Simulation summary

Calculations on the (001) surface of Ni₃Ga₄ (C2/m) (d_slab = 4.6 Å) with r2SCAN+rVV10 yield a calculated band gap of 0.00 eV.

Calculations on In₃AlO₆ (Cm) with DFT-PBEsol yield an energy of formation of -1.92 eV per atom.

Calculations on the (010) surface of KSb₂ (C2/m) (d_slab = 8.4 Å) with DFT-PBE yield an electron affinity of 3.53 eV.

Calculations on the (110) surface of ZnTe (F-43m) (13.1 Å film) with HSEsol yield an ionization potential of 5.80 eV. Measurements on it find an ionisation energy of 5.76 eV ((110) face).

With DFT-PBE, we obtain for Cu₂InGaS₄ (I4̄) a lattice constant a of 5.471 Å and a lattice constant c of 10.95 Å.

With DFT (LDA), we obtain for Sn₂S₃Se (P1) (remark: doubtful: it relaxed to a cell whose proportions differ from the given one's by over 8%) a volume of 26.1 Å³ per atom.

Calculations on the (101̄0) surface of Ti₂CN (R3̄m) (d_slab = 5.2 Å) with DFT-PBEsol yield a density of states within about 0.2 eV of the Fermi level of 0.641 states/eV per atom.

With HSE03, we obtain for a freestanding sheet of Al₂TeSe (R3m) (thickness of 2 layers) a calculated smallest direct gap of 2.385 eV.